Calculated properties

calcium platinum oxide (Ca6PtO8) (Fm-3m), neutral O monovacancy (V(O)) (6-fold site), 30-atom supercell / DFT (r2SCAN) (remark: doubtful) / reflectance R at λ = 589 nm: 15.54 % / index of refraction at 589 nm: 2.294 / absorption index k at 589 nm: 0.121 / index of refraction at 193 nm: 1.235 / absorption index k at 193 nm: 0.893
Zr-Ni compound Zr2Ni7 (C2/m), (001) surface, film 17.9 angstroms in thickness / DFT (PBEsol) / work function φ: 4.95 eV
Y6In2N (Fm-3m), Ge substituting for In, 1 in 8 / DFT (PBEsol) (remark: doubtful) / energy of substitution: -0.04 eV
GeSe2 (P3_121) / SevenNet-0 (machine-learned potential) / formation energy from the elements: -0.22 eV per atom; vs lab value: GeSe2 (P21/c): formation enthalpy -102 kJ/mol (by combustion calorimetry in fluorine)
ilmenite O3SnZn, Mn-for-Sn substitution (Mn(Sn)), site fraction 1/8 / DFT (r2SCAN) / net spin magnetisation per cell: 3 Bohr magnetons / maximum atom-resolved spin moment: 2.654 Bohr magnetons
S3TeVW (P3m1), neutral vanadium monovacancy (v(V)) (6-fold site), 36-atom supercell / HSE06+D3(BJ) / net spin magnetisation per cell: 3.245 Bohr magnetons / maximum atom-resolved spin moment: 1.255 Bohr magnetons
cadmium zinc sulfide (CdZnS2) (P-4m2), (100) surface, film 13.8 angstroms in thickness / hybrid DFT (HSE06) / ionization energy: 6.58 eV
Al4S5Te (Imm2) / evGW0@r²SCAN / theoretical band gap: 4.47 eV